First-principles data

| compound | space group | case | functional | remark | result | measured |
|---|---|---|---|---|---|---|
| trigonal In2O | P-3m1, no. 164 | - | r2SCAN meta-GGA | - | magnetic moment 0.00 μB per atom | - |
| monoclinic Mo2GaMnCoLi3O8 | P2, no. 3 | - | r2SCAN+U | - | calculated band-gap energy 2.38 eV | - |
| hexagonal Hf2TeBr2 | P6_3/mmc, no. 194 | - | r2SCAN meta-GGA | - | atomic volume 25.1 Å^3/atom | - |
| hexagonal Ru5Co2 | P-6, no. 174 | - | r2SCAN meta-GGA | - | ΔHf 0.14 eV/atom | - |
| trigonal Sr4Sb2O9 | P321, no. 150 | - | r2SCAN meta-GGA | - | ΔHf -2.52 eV/atom | - |
| trigonal WCo3N5 | P31m, no. 157 | - | r2SCAN meta-GGA | - | ρ_calc 8.11 g/cm³; formation energy ΔEcp relative to the most competing phases 269 meV per atom; E_coh per atom 5.01 eV/atom; density of states at the Fermi energy 0.42 per eV per atom | - |
| monoclinic NiMnSc6 | P2_1/m, no. 11 | - | r2SCAN meta-GGA | - | magnetic moment 0.01 μB per atom | - |
| Bi2Se3 | C2/m | - | r2SCAN+D4 | - | atomic volume 31.2 Å^3/atom | Bi2Se3 (R-3m): volume 28.38 Å³/atom (diffraction) |
| tetragonal Fe4Nb4TaP4 | I4/m, no. 87 | - | r2SCAN meta-GGA | - | bulk modulus 206 GPa | - |
| hexagonal Nb8CoN9 | P-6m2, no. 187 | - | DFT (PBEsol) | - | atomic volume 11.0 Å^3/atom | - |
| monoclinic SnNiY2Se6 | C2/m, no. 12 | - | r2SCAN+rVV10 | - | magnetic moment 0.00 μB per atom | - |
| monoclinic Ni4Ti2P3 | P2_1/m, no. 11 | - | r2SCAN+rVV10 | - | ρ_calc 6.56 g/cm³; formation energy ΔEcp relative to the most competing phases 17 meV per atom; E_coh per atom 5.39 eV/atom; density of states at the Fermi energy 0.56 per eV per atom | - |
| monoclinic AlInLi2Te4 | Pc, no. 7 | - | r2SCAN+rVV10 | - | atomic volume 31.2 Å^3/atom | - |
| orthorhombic Ni2MnLa | Cmcm, no. 63 | - | r2SCAN meta-GGA | - | atomic volume 18.1 Å^3/atom | - |
| monoclinic V2O5 | Cm, no. 8 | - | HSE06 hybrid DFT | - | calculated band-gap energy 1.47 eV | V2O5 (orthorhombic Pmmn): optical gap 2.08 eV (powder, 300 K, UV-vis diffuse reflectance) |
| SrPtAs | P63/mmc | - | the RPA on formation and cohesion (on r2SCAN's orbitals) | from grey As | compound formation energy from RPA total energies -1.07 eV/atom | - |
| xenotime-type ScAsO4 | - | - | r2SCAN meta-GGA | - | bulk modulus 162 GPa | - |
| orthorhombic Co3Mn2MoB3 | Pmma, no. 51 | (311) surface plane | r2SCAN meta-GGA | - | vacuum work function 4.75 eV | - |
| monoclinic ZnCu3O4 | Cm, no. 8 | - | r2SCAN meta-GGA | - | ρ_calc 6.04 g/cm³; formation energy ΔEcp relative to the most competing phases 34 meV per atom; E_coh per atom 4.02 eV/atom | - |
| Hf2N2Te | Cmc21 | - | evGW0 from r2SCAN | - | evGW0 direct band gap 2.92 eV | - |
| trigonal NbAg2O3 | P-3, no. 147 | - | r2SCAN meta-GGA | - | magnetic moment 0.00 μB per atom | - |
| monoclinic TaSe | C2/m, no. 12 | - | r2SCAN+rVV10 | - | atomic volume 19.0 Å^3/atom | - |
| Rb4AgAu3 | Im-3m | - | HSE06 with spin-orbit coupling | - | calculated band-gap energy 0.00 eV | - |
| rutile MgF2 | - | - | derived from diffusion Monte Carlo on cohesion (with LDA's fixed nodes) and from the RPA on formation and cohesion (on r2SCAN's orbitals) | - | cohesive energy missed by the RPA 0.20 eV/atom | - |